Computed values

GGA-PBE predicts that cubic lead(II) fluoride has a mean atomic volume of 17.9 Å³ per atom. Measurements on it find a volume of 18.02 Å³/atom (diffraction).
GGA-PBEsol gives Cr3Si-type Ti3Pt a mean atomic volume of 15.4 Å³ per atom. In the lab, it shows a volume of 15.91 Å³/atom (diffraction).
GGA-PBEsol gives ordered Ga0.5Al0.5N (space group #160) (ε_biax = -0.8% in the (0001) plane) a mean atomic volume of 10.8 Å³ per atom.
CHGNet 0.3.0 (machine-learned potential) predicts that GaBNP (space group #156) (ε_biax = +3% in the (0001) plane) has a mean atomic volume of 12.7 Å³ per atom.
LDA predicts that antifluorite potassium sulphide has a mean atomic volume of 30.7 Å³ per atom. Experimentally, it has a volume of 33.65 Å³/atom (diffraction).
GGA-PBEsol predicts that NiRu2Al (space group #216) has a mean atomic volume of 12.8 Å³ per atom.
RPBE+SOC predicts that gallium(III) arsenide (GaAs) has a mean atomic volume of 24.5 Å³ per atom. As measured, it has a volume of 22.59 Å³/atom (diffraction).
r²SCAN predicts that delafossite LaCuO2 has a mean atomic volume of 18.1 Å³ per atom. As measured, it has a volume of 18.10 Å³/atom (diffraction).
PBEsol+D3(BJ) gives Mg3ZnO4 (space group Pm-3m) (-2% biaxial strain in the (001) plane) a mean atomic volume of 9.1 Å³ per atom.
r²SCAN gives cubic rubidium sulphide (pressurized to 4 GPa) a mean atomic volume of 33.4 Å³ per atom. In experiments on Rb2S (Fm-3m) at ambient pressure, the volume is 37.31 Å³/atom (diffraction).
GGA-PBE gives HgTe (space group F-43m) a mean atomic volume of 36.7 Å³ per atom. When it is measured, the volume is 33.85 Å³/atom (diffraction).
LDA predicts that TiRhAl2 (space group #156) has a mean atomic volume of 14.8 Å³ per atom.
GGA-PBEsol predicts that cadmium telluride (CdTe) has a mean atomic volume of 34.2 Å³ per atom. As measured, CdTe (F-43m) has a volume of 34.01 Å³/atom (diffraction).
GGA-PBEsol predicts that ordered CdS0.5Se0.5 (space group #115) (+2% axial strain in the [001] direction) has a mean atomic volume of 26.6 Å³ per atom.
PET-OMAD-S (machine-learned potential) predicts that strontium digallide (SrGa2) (space group #191) has a mean atomic volume of 25.0 Å³ per atom.
PET-MAD-S 1.6+D3(BJ) (machine-learned potential) predicts that antifluorite lithium telluride has a mean atomic volume of 22.1 Å³ per atom. Measurements on it find a volume of 22.93 Å³/atom (diffraction).
LDA predicts that NaNCO (space group #160) has a mean atomic volume of 13.0 Å³ per atom. Experimentally, it has a volume of 13.93 Å³/atom (diffraction).
GGA-PBEsol gives AgNi2Sn (space group #225) a mean atomic volume of 14.1 Å³ per atom.
GGA-PBEsol gives half-Heusler LiMgAs (pressurized to 20 GPa) a mean atomic volume of 15.2 Å³ per atom.
SevenNet-l3i5 (machine-learned potential) predicts that CaZn2Sb2 (space group #164) (ε_biax = +2% in the (0001) plane) has a mean atomic volume of 26.8 Å³ per atom. As measured, unstrained CaZn2Sb2 (P-3m1) has a volume of 25.50 Å³/atom (diffraction).
GGA-PBEsol predicts that rock-salt rubidium fluoride (space group #225) has a mean atomic volume of 22.1 Å³ per atom. In the lab, RbF (Fm-3m) shows a volume of 22.43 Å³/atom (diffraction).
GGA-PBEsol gives rock-salt potassium iodide (pressurized to 3 GPa) a mean atomic volume of 36.6 Å³ per atom. When KI (Fm-3m) at ambient pressure is measured, the volume is 44.09 Å³/atom (diffraction).
non-SCC DFTB (tight binding) gives w-boron nitride (ε_biax = -1.2% in the (10-10) plane) a mean atomic volume of 6.2 Å³ per atom. Experimentally, unstrained BN (F-43m) has a volume of 5.91 Å³/atom (diffraction).
PBEsol+D3 gives hexagonal lithium phosphide (ε_biax = +2% in the (0001) plane) a mean atomic volume of 14.6 Å³ per atom. Experimentally, unstrained Li3P (P63/mmc) has a volume of 14.63 Å³/atom (167 K, diffraction).
PET-OMAD-S (machine-learned potential) gives CaMg2Sb2 (space group P-3m1) a mean atomic volume of 27.7 Å³ per atom. Experiment gives it a volume of 28.51 Å³/atom (diffraction).
PET-OMat-S (machine-learned potential) predicts that wurtzite BP (space group P63mc) has a mean atomic volume of 11.8 Å³ per atom. Measurements on BP (F-43m) find a volume of 11.68 Å³/atom (diffraction).
GGA-PBEsol predicts that CrB-type CaSi (space group Cmcm) has a mean atomic volume of 23.0 Å³ per atom. As measured, it has a volume of 24.22 Å³/atom (diffraction).
GGA-PBEsol gives aluminum nitride (AlN) a mean atomic volume of 10.5 Å³ per atom. In the lab, it shows a volume of 10.43 Å³/atom (diffraction).
GGA-PBEsol gives kotulskite (PdTe) (space group P63/mmc) a mean atomic volume of 21.0 Å³ per atom. Measurements on it find a volume of 21.17 Å³/atom (diffraction).
r²SCAN predicts that TiP-type zirconium monoarsenide (ε_biax = -1% in the (0001) plane) has a mean atomic volume of 20.3 Å³ per atom. When unstrained ZrAs (P63/mmc) is measured, the volume is 20.16 Å³/atom (diffraction).
AM05 predicts that face-centered cubic titanium has a mean atomic volume of 16.7 Å³ per atom. As measured, Ti (P63/mmc) has a volume of 17.66 Å³/atom (diffraction).
GGA-PBEsol predicts that ordered InSb0.5P0.5 (space group #115) has a mean atomic volume of 29.8 Å³ per atom.